First-principles data

Si4 Ti5 in P4_12_12, #92, Ge incorporated on the Si sublattice (site 2 of 2), 1 in 16 / r2SCAN meta-GGA / unit cell dimension a: 6.695 Å / unit-cell edge length c: 12.16 Å / mean dopant–neighbour distance over the 9 closest atoms: 2.668 Å / relative change in volume per atom: 0.369 %
Hf3 Mg1 N1 in Cmcm, #63 / PET-OMAD-S (machine-learned potential) / ΔHf: -0.77 eV/atom
N2 Sc1 Zr1 in R-3m, #166, O incorporated on the N sublattice, 1 in 14 / r2SCAN+D3(BJ)-ATM / DOS within ~0.4 eV of EF: 0.237 states/eV per atom
Hf2 S3 Se1 in Pm, #6, free-standing 2D crystal, 3 layers / optB88-vdW / conduction-band effective mass: 0.43 m₀
Ca2Pd3AuSi4 in P-4m2, neutral Pd vacancy (site 1 of 3), 40-atom cell, from the pure elements / r2SCAN meta-GGA / formation energy: 2.16 eV
Be1 Cd2 O3(110) slab in Cmc2_1, #36, 10.0 Å film / HSE06 hybrid DFT / calculated electronic band gap: 1.76 eV
Ag1 Ca3 Pd2 in P4/mmm, #123, neutral vacant Ca site (13-fold site), 24-atom cell, from the pure elements / MACE-MPA-0 (machine-learned potential) / formation energy: 2.01 eV
S4 V1 W1 in P-3m1, #164 / DFT-LDA / DOS within ~0.4 eV of EF: 0.353 states/eV per atom / spin polarization near the Fermi level: -9.37 % / maximum site-projected spin moment: 0.530 μ_B
Cu7 Ni2 in P-62m, #189, neutral vacant Cu site (11-fold site), 27-atom cell / PBEsol+DMFT / max. long-lived d moment (PM state): 0.217 μ_B / largest equal-time local magnetic moment of any d shell: 0.973 μ_B
Rb2TeBr6 in I4/m, (101) surface, 6.2 Å film / TASK / calculated electronic band gap: 3.19 eV [experiment: bulk Rb2TeBr6 (Fm-3m): optical gap 2.19 eV (optical)]
HfGe3Si2N8 in R3m, neutral N vacancy (next to 3 Ge and 1 Si), 28-atom cell, from the pure elements / DFT (PBEsol) / formation energy: 3.51 eV
CsNa2H2F in Immm, (010) surface, 4.6 Å film / HISS+SOC (remark: doubtful: it includes the strain energy of another functional's geometry) / surface formation energy: 0.20 J/m²
beta-dichromium nitride(10-10) slab, 12.3 Å film / r2SCAN meta-GGA / average distance from each atom to its closest neighbor: 1.888 Å / film thickness (nucleus to nucleus): 11.12 Å / smallest interatomic separation: 1.813 Å
stannite-type CZGSe, Ga incorporated on the Zn sublattice, 1 in 4 / r2SCAN meta-GGA / unit cell dimension a: 5.619 Å / unit-cell edge length c: 11.15 Å / mean dopant–neighbour distance over the 4 closest atoms: 2.447 Å / relative change in volume per atom: 1.097 %
Ge1 Nb1 Ta1 in Pnma, #62 / DFT (PBEsol) / DOS within ~0.4 eV of EF: 0.400 states/eV per atom / GH: 103.4 GPa / VRH Young's modulus: 264.8 GPa / VRH Poisson's ratio: 0.280 / isotropic aggregate VP: 5.433 km s⁻¹ / transverse sound velocity vt of the polycrystalline aggregate: 3.001 km s⁻¹
Ba2 F6 Pb1(100) slab in Immm, #71, 6.4 Å film / r2SCAN meta-GGA / calculated smallest direct gap: 5.420 eV
Ba1 Se1 Sr1 Te1(11-20) slab in R3m, #160, 4.6 Å film / HSE06 hybrid DFT / calculated electronic band gap: 3.08 eV
Nb1 O3 Sr1 in R-3c, #167, neutral vacant Sr site, 40-atom cell / r2SCAN meta-GGA / mean radial shift ⟨Δr⟩ of the defect's first neighbours (negative if inward): 0.075 Å / maximum host-atom displacement: 0.172 Å
CoAs2O6 in P-31m, (11-20) surface, 4.8 Å film / HSE06 hybrid DFT (remark: not the ground state) / electron affinity: 5.10 eV
Mn2 Si1 W1(110) slab in Fm-3m, #225, 4.1 Å film / r2SCAN meta-GGA (remark: doubtful: it includes the strain energy of another functional's geometry) / surface formation energy: 2.38 J/m²
Co1 Fe2 in I4/mmm, #139, neutral vacant Fe site, 27-atom cell / r2SCAN meta-GGA / DOS within ~0.4 eV of EF: 0.432 states/eV per atom / spin polarization near the Fermi level: -40.83 % / maximum site-projected spin moment: 3.004 μ_B
double perovskite Sr2CoNbO6 in Fm-3m, #225, neutral antisite Nb on the Co sublattice, 40-atom cell, from the pure elements / r2SCAN meta-GGA (remark: doubtful: the cells may be in different spin or electronic states, so their differences needn't come from the stated change) / formation energy: -3.45 eV
La3Pd2Ag in R-3c, (11-20) surface, 7.7 Å film / HSE06 hybrid DFT (remark: doubtful: it includes the strain energy of another functional's geometry) / surface formation energy: 0.78 J/m²
Mg1 Pb2 S1 Se2(11-20) slab in P3m1, #156, 6.1 Å film / DFT (PBEsol) / calculated smallest direct gap: 0.864 eV